How well do first-principles methods describe PrAu2Si2 (I4/mmm)?

Volume
- calculated, r²SCAN: 19.2 Å³/atom
- calculated, PBE: 19.5 Å³/atom
- calculated, MACE-MPA-0 (machine-learned potential): 19.66 Å³/atom
- calculated, PBEsol: 18.51 Å³/atom
- lab: 18.87 Å³/atom (diffraction)

Band gap
- calculated, PBEsol: 0.00 eV
- calculated, r²SCAN: 0.00 eV
- lab: 0 eV (metallic, no gap)

Lattice constant c
- calculated, PBEsol: 10.25 Å
- lab: 10.216 Å (1.5 K, neutron powder diffraction)
- lab: 10.19 Å (ThCr2Si2 type, X-ray powder diffraction)

Lattice constant a
- calculated, PBEsol: 4.249 Å
- lab: 4.303 Å (diffraction)
- lab: 4.289 Å (1.5 K, neutron powder diffraction)
- lab: 4.306 Å (ThCr2Si2-type tetragonal, 300 K, powder X-ray diffraction)